Calculations on omega-titanium (-0.5% uniaxial strain along [1-100]) with EAM (force field) yield a volume of 18.1 A^3/atom. When unstrained Ti (P63/mmc) is measured, the volume is 17.64 Å³/atom (diffraction).

With Stillinger-Weber (force field), we obtain for 2H-zinc sulfide a volume of 19.7 A^3/atom. As measured, ZnS (P63mc) has a volume of 19.81 Å³/atom (diffraction).

Calculations on GaAlN2 (P3m1) (+2% biaxial strain in the (11-20) plane) with PBEsol+D3 yield a conduction-band effective mass of 0.22 mₑ.

Calculations on NbV (Pm-3m) with revPBE yield an average DOS within approximately ±0.2 eV of the Fermi level of 1.907 states/eV per atom and a mean magnitude of the group velocity on the Fermi surface of 3.847 10⁵ m/s.

With DFT-PBE, we obtain for rhombohedral Sc2InAlN4 (#160) a heat of formation of -1.10 eV/atom.

Calculations on CsRbPdC2 (P3m1) with PET-OMAD-S (machine-learned potential) yield a volume of 27.0 A^3/atom.

Calculations on rhombohedral Zn3Ga2 (#166) with MACE-MPA-0 (machine-learned potential) yield a volume of 17.6 A^3/atom.

With DFT-PBEsol, we obtain for cubic Ni3OsAl4 (#229) a volume of 12.3 A^3/atom.

Calculations on NiAs-type MgS (P63/mmc) with DFT-PBE yield a calculated band gap of 3.39 eV.

Calculations on trigonal CaMg2SbAs (#156) (1 + 1 superlattice) with HSE06@PBE yield a calculated band gap of 1.65 eV.

Calculations on tetragonal CaRh2P2 (#139) with PET-OMAD-S (machine-learned potential) (remark: without LO-TO splitting) yield a top zone-centre optical mode of 439 cm-1.

Calculations on tetragonal Ga2AlP3 (#119) with PET-OMAD-S (machine-learned potential) yield a heat of formation of -0.46 eV/atom.